First-principles data

compound  space group  system  experiment  theory  remark  result
Rb$_2$Na$_2$ZrS$_3$Se  #1  -  -  SG4  doubtful  hole effective mass m$_h$* harmonically averaged over directions 3.312 m_0
ZrVNi$_2$Ge$_4$  #99  -  -  HSE06  -  theoretical band gap E$_g$ 0.00 eV
CaPdF$_6$  #225  (111) biaxial strain, ε = +2%  -  PBEsol+DMFT  -  long-time d-shell moment in the paramagnet (maximum over sites) 0.010 μB; maximum instantaneous local moment of a d shell 0.990 μB
NaLaSnO$_4$  #129  -  -  GW (G₀W₀@r²SCAN)  -  theoretical minimum direct energy gap 4.394 eV
TaRh$_2$  #65  (001) biaxial strain, ε = +0.8%  -  rVV10  -  electronic density of states near the Fermi level (within about 0.2 eV) 0.490 states/eV per atom
SnHg$_3$SeTe$_3$  #160  -  -  r2SCAN  doubtful: it includes the strain energy of another functional's geometry  E$_f$ -0.12 eV per atom
Ca$_3$Zn$_2$Ga  #123  -  -  HSE06  -  electronic density of states near the Fermi level (within about 0.2 eV) 0.496 states/eV per atom
silicon carbide (SiC)  #156  (11$\bar{2}$0) biaxial strain, ε = +1.5%  unstrained SiC (R3m): volume = 10.35 Å³/atom (diffraction)  PET-OMAD-S (machine-learned potential)  -  volume 10.6 Å3/atom
Ba$_2$Zn$_4$AlGaCd$_2$  #38  -  -  AM05  doubtful: it includes the strain energy of another functional's geometry  E$_f$ -0.17 eV per atom
strontium zinc oxide (SrZnO$_2$)  #166  (0001) biaxial strain, ε = +2.4%  -  HSE06  -  strain perpendicular to the (0001) plane -1.131 %
W$_2$MoSi  #131  -  -  PBEsol  -  electronic density of states near the Fermi level (within about 0.2 eV) 0.449 states/eV per atom; polycrystalline shear modulus in the Voigt-Reuss-Hill approximation 145.6 GPa; Young's modulus E in the Hill approximation 373.7 GPa; C$_{11}$ 545.0 GPa; C$_{12}$ 153.5 GPa; C$_{13}$ 162.6 GPa
Ca$_6$HfSe$_7$S  #107  -  -  PBEsol  -  theoretical band gap E$_g$ 1.72 eV
magnesium boron nitride (Mg$_3$BN$_3$)  #123  at 12 GPa  -  r2SCAN  -  lowest optical-branch frequency at the BZ center (negative for an imaginary mode) 149.3 cm^-1
Sn$_2$GeSiO$_8$  #12  -  -  r2SCAN  -  E$_f$ -2.01 eV per atom
Ta3W2Co  P4/mmm  -  -  SG4  -  theoretical band gap E$_g$ 0.00 eV
SrGaH$_5$  #4  fixed BaGaH$_5$ cell  -  PBEsol  without LO-TO splitting  maximum zone-center phonon frequency (no LO-TO splitting) 1853 cm^-1
L12 Pt$_3$Ag  -  +2.4% biaxial strain parallel to (001), zero out-of-plane strain  -  PBEsol  -  electronic density of states near the Fermi level (within about 0.2 eV) 0.975 states/eV per atom; average v$_F$ 4.054 10⁵ m/s; strain energy per atom 25.71 meV/atom; mean in-plane normal stress in the tension-positive convention 10.47 GPa
BaAlGaB$_2$O$_7$  #146  -1.2% [11$\bar{2}$0] uniaxial strain  -  r2SCAN  -  volume 15.1 Å3/atom
Ni$_4$MgIn$_5$Sn$_2$  #111  -  -  r2SCAN  -  E$_f$ -0.18 eV per atom
Gd$_3$GaO  #221  -1.2% [001] uniaxial strain  -  PBEsol  not the ground state  volume 20.6 Å3/atom
TiSi$_3$C$_4$  #115  at 16 GPa  -  PBEsol  doubtful: two programs disagree under PBEsol  orientation-averaged phonon thermal conductivity at 300 K 109.0 W m-1 K-1; phonon thermal conductivity κ$_{ph}$ in the plane normal to c at 300 K 143.1 W m-1 K-1; mean κ$_{lat}$ of the monoisotopic crystal at T = 300 K 121.4 W m-1 K-1
Ca$_4$AuCu  #97  (001) biaxial strain, ε = +1%  -  HSE06  -  theoretical band gap E$_g$ 0.00 eV
CaZnCu  #129  -  -  HSE06  -  theoretical band gap E$_g$ 0.00 eV
TaInS2  P-6m2  +2.4% uniaxial strain along [0001]  -  r2SCAN  -  average Poisson strain -0.013 %
KSe  P-6m2  -  -  HSE06  -  theoretical minimum direct energy gap 2.105 eV
Ba$_2$LaNbO$_6$  #12  -  -  r2SCAN  -  a-axis length 10.53 Å; cell length b 6.092 Å; c-axis length 6.171 Å; mass per unit volume 6.180 g/cm3; mean NN distance 2.181 Å; conventional-cell β 125.1 degrees
VMo  #65  fixed VAl cell  -  r2SCAN  -  electronic density of states near the Fermi level (within about 0.2 eV) 0.969 states/eV per atom; average v$_F$ 4.847 10⁵ m/s
antiperovskite Ca$_3$SnO  -  -  -  PBEsol  without LO-TO splitting  maximum zone-center phonon frequency (no LO-TO splitting) 295 cm^-1
Zr$_2$Sn  #140  -  -  HISS  -  bulk modulus K 119 GPa
Ag$_2$CuZn  #99  -  -  OFR2  -  E$_f$ -0.01 eV per atom
In$_2$GeS  #122  -  -  OFR2  -  volume 27.2 Å3/atom
Cd2Mg3ZnO6  P1  -  -  PBEsol  doubtful  hole effective mass m$_h$* harmonically averaged over directions 0.820 m_0